## Na<sub>2</sub>CN<sub>2</sub> (space group No. 12)
DFT-PBE results
V/N: 13.4 A^3/atom

## WMoNi<sub>4</sub>Ir<sub>2</sub> (space group No. 123)
DFT-r2SCAN results
enthalpy of formation: -0.08 eV/atom

## tetragonal SrC<sub>2</sub> (space group No. 139)
DFT-r2SCAN results
volumetric mass density: 3.24 g/cm^3
cohesive energy (E<sub>coh</sub>): 5.81 eV/atom
measured: density = 3.2 g/cm³ (tetragonal)

## KIn(CN<sub>2</sub>)<sub>2</sub> (space group No. 166)
DFT-r2SCAN results
enthalpy of formation: -0.21 eV/atom

## Mg<sub>3</sub>SnP<sub>2</sub>Te<sub>2</sub> (space group No. 115)
DFT-r2SCAN results
net magnetization: 0.00 μB per atom

## Sm<sub>2</sub>ReMnB<sub>4</sub> (space group No. 11)
DFT-r2SCAN results
B<sub>0</sub>: 147 GPa

## LiTiReO<sub>6</sub> (space group No. 149)
DFT-HSE06 results
computed E<sub>g</sub> (direct): 3.55 eV

## MgCuGa (space group No. 62)
DFT-r2SCAN results
V/N: 15.8 A^3/atom

## Sr2Cu3O4Br2 (space group I4/mmm)
r2SCAN+rVV10 results
V/N: 17.9 A^3/atom
measured: volume = 18.22 Å³/atom (diffraction)

## NiPd3Zn (space group P4/nmm)
DFT-r2SCAN results
remark: the magnetic order is undecided
largest atom-resolved magnetic moment: 0.90 Bohr magnetons
magnetization: 0.00 T
absolute spin polarisation at the Fermi level: 0.0 %
energy by which FM order is favored over the best competing order: 0.0 meV per magnetic atom

## NaMn2FeO4 (space group I-42m)
r2SCAN+U results
enthalpy of formation: -1.87 eV/atom

## CmAsTe (space group No. 139)
r2SCAN+rVV10 results
enthalpy of formation: -1.24 eV/atom

## half-Heusler TiPdSb
DFT-r2SCAN results
remark: the magnetic order is undecided
net magnetization: 0.00 μB per atom

## Ti<sub>3</sub>RuC<sub>3</sub> (space group No. 123)
DFT-r2SCAN results
V/N: 11.0 A^3/atom

## Tl3Mo2Cl9 (space group R3m)
r2SCAN+U results
enthalpy of formation: -1.26 eV/atom

## Cs2SnS3 (space group C2/m)
DFT-r2SCAN results
r2SCAN electronic dielectric constant: 3.44